{"formula": "Bi₄Na₉K₂Rb", "sg": "P4/mmm", "xc": "r²SCAN+rVV10", "V/N [Å³/atom]": 29.4}
{"formula": "Lu2Sc2Te3Se2S2", "sg": "P-1", "xc": "r²SCANh", "V/N [Å³/atom]": 26.8}
{"formula": "V₂Cu₅LiS₈", "sg": "P4̄2m", "xc": "HSE06 hybrid DFT", "V/N [Å³/atom]": 21.2}
{"formula": "Hf₂LiS₄", "sg": "Fd3̄m", "xc": "r²SCAN+rVV10", "V/N [Å³/atom]": 20.4}
{"formula": "BeZnO₂", "sg": "I4̄2d", "xc": "HSE06 hybrid DFT", "V/N [Å³/atom]": 9.0}
{"formula": "CoTmH₃", "sg": "Cmcm", "xc": "r2SCAN meta-GGA", "V/N [Å³/atom]": 8.8}
{"formula": "Bi₂Na₃K₃", "sg": "P4̄m2", "xc": "r²SCAN+rVV10", "V/N [Å³/atom]": 31.9}
{"formula": "Ga₄Ni₃", "sg": "Ia3̄d", "xc": "r2SCAN meta-GGA", "V/N [Å³/atom]": 13.0, "measured": "volume 13.27 Å³/atom (diffraction)"}
{"formula": "Pb₂Er₃Dy₃B₂", "sg": "Pmmm", "xc": "r2SCAN meta-GGA", "V/N [Å³/atom]": 24.9}
{"formula": "YSiAsO₆", "sg": "P312", "xc": "r2SCAN meta-GGA", "V/N [Å³/atom]": 10.7}
{"formula": "Zn₂CuS₂I", "sg": "P3m1", "xc": "r2SCAN meta-GGA", "V/N [Å³/atom]": 21.9}
{"formula": "Hf2ReB2", "sg": "P4/mbm", "xc": "r2SCAN meta-GGA", "V/N [Å³/atom]": 13.0}